Formula; Symmetry; Case; measured; Theory; Remark; Result
NaMo3Se3; P63/m; Ca substituting for Na, 1 in 4; -; r²SCAN; -; "lattice parameter a 8.708 Å; cell parameter along the c axis 4.482 Å; ⟨d_NN⟩ (dopant site, 12-fold coordination) 3.352 Å; relative variation of the volume per atom -1.712 %"
NaGa4; I4/mmm, #139; -; -; PBEsol; -; D(E) averaged from about 0.4 eV below to about 0.4 eV above E_F 0.232 states/eV per atom
Ru3Pt (100) surface; Imm2, #44; 8.1 Å thick film; -; PBEsol; -; surface energy γ 3.35 J/m2
ThNi2P2; P4/nmm, #129; -; -; optB86b-vdW; doubtful: it includes the strain energy of another functional's geometry; ΔE_f -1.06 eV per atom
SiGe (100) surface; Pmma, #51; H-terminated 5.9 Å slab; -; PBE; -; calculated E_g (direct) 1.564 eV
Sr2HfZrO6; P4/mmm, #123; -; -; PET-OMat-S (machine-learned potential); -; V/N 14.4 Å³ per atom
Ta2Nb2AsP3; C2, #5; Hf atom occupying a Nb lattice site (Hf_Nb) (site 1 of 2), dopant: Hf, 25%; -; PBE; doubtful; D(E) averaged from about 0.4 eV below to about 0.4 eV above E_F 0.315 states/eV per atom
NiSi; -; (010) film, approx. thickness 8 Å, Co instead of the outermost Ni; -; PBEsol; -; magnetic moment per atom 0.06 μ_B/atom
NbWMo; Fmm2, #42; -; -; PBE; -; "D(E) averaged from about 0.2 eV below to about 0.2 eV above E_F 0.480 states/eV per atom; mean carrier speed at the Fermi energy 8.095 10⁵ m/s"
AlAs; -; (10-10) film, about 14 Å thick, with Sb for the outermost As; -; PBEsol; -; EA 3.87 eV
Mg2GeSiN4; P21, #4; -; -; LDA; -; ΔE_f -1.20 eV per atom
HfSn3O8; C222, #21; Si atom occupying a Sn lattice site (Si_Sn) (site 2 of 2), sublattice concentration 1/12; -; r²SCAN+rVV10; doubtful: it includes the strain energy of another functional's geometry; substitutional energy -1.71 eV
Na2CdSiO4; C2221; neutral He interstitial, 32-atom cell; -; AM05; -; "calculated largest energy gap near the Fermi level 2.627 eV; calculated ε(lowest unoccupied) − ε(highest occupied) 2.627 eV"
GaP; -; (0001) film, approx. thickness 13 Å, Al instead of the outermost Ga; -; PBE; -; electron work function 4.37 eV
perovskite KZnF3; -; -; electronic permittivity 2.17 (single crystal, infrared reflectivity at room temperature), refractive index 1.53 (at 589 nm); PBEsol; -; "average ε_∞ 2.428; mean long-wavelength refractive index 1.558; linear birefringence (e-ray index minus o-ray index) 0.000"
SnGe3Si2N8; Pm, #6; neutral Ge monovacancy (V_Ge) (site 3 of 3), 28-atom supercell, referenced to the pure elements; -; PBE+D3(BJ); doubtful: it includes the strain energy of another functional's geometry; E_form 7.73 eV